Computed values

costibite (cobalt sulfoantimonide) was studied in GGA-PBE, where its density of states within about 0.2 eV of the Fermi energy equals 0.164 states/eV per atom. The (110) surface of zinc-blende ZnSe (F-43m) (4.0 Å film) was studied in PBE+D3, where its electron affinity equals 3.24 eV. Experiment gives it an electron affinity of 4.12 eV ((110) face, photoemission ionisation energy minus band gap). Within GGA-PBEsol, P replacing Ge (next to 1 Pb and 3 Si) in PbSiGe₂ (R3m) (1 in 14) is found to have a density of states within about 0.4 eV of the Fermi energy of 0.250 states/eV per atom. A neutral Fe vacancy (next to 4 Fe and 4 Sn) in Fe3Sn (Fm-3m) (32-atom cell) was studied in GGA-PBEsol, where its average displacement of first-nearest-neighbor atoms away from the defect site equals -0.082 Å and its largest atomic shift in the host crystal equals 0.208 Å. Ge4SnSiN8 (Pm) was studied in PBEsol+D3(BJ) (remark: doubtful: it includes the strain energy of another functional's geometry), where its energy relative to the composition-weighted average of Ge₂SiN₄ and Ge₂SnN₄ in their Pm forms equals 26.39 meV atom⁻¹. the wurtzite aluminium nitride (101̄0) surface (10.8 Å film) was studied in PET-OMAD-S (machine-learned potential), where its surface energy per unit area equals 2.25 J/m². A neutral interstitial C atom in Al₃MgB₈ (Pmmm) (48-atom cell, from the pure elements) was studied in GGA-PBEsol, where its E_form equals 3.36 eV. The (11-20) surface of wurtzite GaP (P63mc) (3.8 Å film) was studied in GGA-PBEsol, where its ionization energy equals 5.80 eV. In experiments on GaP (F-43m), the ionisation energy is 5.86 eV.